Computed values

Ga3Ni2Co2Hf [P-4m2] by MS2 → density of states within about 0.4 eV of the Fermi energy 0.674 states/eV per atom
RhLiNaKH6 [F-43m] by DFT-r2SCAN → E_f -0.4 eV atom⁻¹
SnZnCa [Cmc21] by DFT-PBEsol → volume per atom 23 Å³ per atom; vs measured: SnZnCa (P63mc): volume 23.86 Å³/atom (diffraction)
ScCd3InO6 [R3m], neutral Sc vacancy, 44-atom cell by DFT-r2SCAN → calculated widest DOS gap near the Fermi level E_F 0.898 eV, calculated gap between the highest occupied and lowest unoccupied levels 0.000 eV
Pd7Ca [Fm-3m], substitutional gold on the palladium site (next to 12 Pd), on 1 of 28 sublattice sites by SCAN+rVV10 → density of states within about 0.4 eV of the Fermi energy 1.099 states/eV per atom
SnPtSc2 [P21/m], neutral vacant platinum site, 32-atom supercell, referenced to the pure elements by DFT-PBEsol → ΔE_f 3.3 eV
PtK2H4 [P42/mnm], (100) surface plane, 13.9 Å thick layer by HISS → calculated minimum vertical band gap 4.494 eV
HfTe2Cl2 [C2/m] by DFT-HSE06 → calculated band gap 0.0 eV